Calculated properties

Ga₂AlPSb₂ (P3m1, #156) / HSE / average volume per atom 26.1 Å^3/atom
TiZn₂Sb (P4/mmm, #123) / r²SCAN+SOC / average volume per atom 17.1 Å^3/atom
rock salt strontium oxide (Fm3̄m, #225), ε_[001] = +2.25%, uniaxial / r²SCAN / average volume per atom 17.5 Å^3/atom [experimental value: unstrained SrO (Fm-3m): volume 14.99 Å³/atom (diffraction)]
TiTaIr₂ (Pm, #6) / optB88-vdW / average volume per atom 16.0 Å^3/atom
ScTaB₂ (Amm2, #38) / GGA-PBEsol / average volume per atom 11.8 Å^3/atom
Hg₅Zn₂Se₇ (I4̄m2, #119) / PET-OMat-S (machine-learned potential) / average volume per atom 28.6 Å^3/atom
SnS (P3m1), -0.75% biaxial strain in the (0001) plane / r²SCAN+rVV10 / average volume per atom 27.5 Å^3/atom [experimental value: unstrained SnS (Pnma): volume 24.31 Å³/atom (diffraction)]
RhCo2Sn (P4/mmm) / GGA-PBEsol / average volume per atom 13.4 Å^3/atom
Cu₃Al (R3̄m, #166) / r²SCAN+SOC / average volume per atom 12.4 Å^3/atom
CsRbThGeS₄ (P2/m, #10) / r²SCAN / average volume per atom 29.4 Å^3/atom
Ni2AuZn (Cmmm) / vdW-DF3-opt2 / average volume per atom 13.0 Å^3/atom
Ca₂FeCo₃Si₂P₂ (C2, #5), ε_biax = -1.2% in the (001) plane / optB88-vdW / average volume per atom 14.3 Å^3/atom